First-principles data

Compound & Symmetry & System & Functional & Remark & Atomic volume [Å³ per atom] & lab value \\
\hline
Ti-Fe-Pd compound TiFe₂Pd & #99 & - & PBE & - & 13.7 & - \\
FeGeSi & #46 & collinear AFM, moments changing sign from one (001) plane to the next & PBEsol & - & 12.9 & - \\
hafnium zirconium sulfide (Hf₃ZrS₈) & #25 & - & SevenNet-0 (machine-learned potential) & - & 20.5 & - \\
rock-salt InN & - & - & r²SCAN & - & 12.7 & InN (P63mc): volume 15.39 Å³/atom (diffraction) \\
Ge₂N₂O & #36 & - & PBE & - & 14.4 & volume 13.68 Å³/atom (diffraction) \\
lanthanum oxide (La₂O₃) & #191 & input structure in space group P6̄2m & PBE+D3(BJ) & - & 22.8 & La2O3 (Ia-3): volume 18.62 Å³/atom (diffraction) \\
hawleyite (CdS) & - & - & rVV10 & - & 26.3 & volume 24.81 Å³/atom (diffraction) \\
YLuTaNbO₈ & #3 & - & r²SCAN & - & 12.1 & - \\
Mn-Fe compound MnFe₂ & #12 & uniaxial strain ε = -0.75% along [100] & PBEsol & doubtful & 10.3 & - \\
tantalum niobium phosphide (TaNbP₂) & #156 & - & SevenNet-0 (machine-learned potential) & doubtful: it relaxed to a cell whose proportions differ from the given one's by over 8% & 18.4 & - \\
silver lead oxide (Ag₅Pb₂O₆) & #162 & - & PET-OMat-S (machine-learned potential) & - & 15.8 & volume 15.03 Å³/atom (diffraction) \\
In-Ga compound InGa & #166 & - & PBEsol & - & 22.0 & - \\